DFT results

Formula	Space group	Case	Functional	Remark	net spin moment [Bohr magnetons per atom]	measured
Ta₃OsRu₂Fe₃Zn₃	Imm2, #44	-	r²SCAN	-	0.23	-
CaMnBrCl₅	P1, #1	-	rVV10	-	0.38	-
RuCuIr2	Fm-3m	-	LDA	-	0.14	-
Mn2CoGa	F-43m	-	HSE06	doubtful: the run may have ended in a false, metastable or unconverged electronic or spin state	2.54	saturation moment per atom = 0.495 μB (polycrystal, 5 K, SQUID)
Rh₄Co	I4/m, #87	-	PBEsol	-	0.38	-
CrAg3S4	P-43m	on the lattice of CrAg3Se4	HSE06	-	0.25	-
ZrIrPtNi	Pmmm, #47	-	PBEsol	-	0.03	-
BaMnSO	P2₁/m, #11	-	AM05	-	0.00	-
InMnSn	P4/nmm, #129	-	LDA	-	1.03	-
rhombohedral NiF3	R-3c	-	PBEsol	-	0.25	-
Cd₂Mn₅Te₇	R3m, #160	at the lattice parameters of Cd₂Zn₅Te₇	HSE06	-	1.79	-
NiCoS₂	P4̄m2, #115	-	HISS	-	0.25	-
NbReS₃Se	P3m1, #156	-	rVV10+SOC	-	0.04	-
SrLaFe₂O₆	Fm3̄m, #225	-	MS-PBEl	-	0.72	-
B2 TiCo	Pm-3m	+3% biaxial strain in the (110) plane, other dimensions held	HSE06	doubtful	0.46	-
MoIrNiZn	I4̄m2, #119	at the lattice parameters of TaIrNiZn	PBEsol	-	0.00	-